Computed values

WMn8Ni9Al18(010) slab in C2/m, No. 12
functional: r²SCAN
work function φ: 4.58 eV

scandium niobate (ScNbO4) in C2/c, No. 15
functional: DD-r2SCANH with spin-orbit coupling
computed band gap Eg: 5.50 eV
measured: ScNbO4 (monoclinic wolframite-type, P2/c): band gap 4.8 eV (powder, UV-vis diffuse reflectance)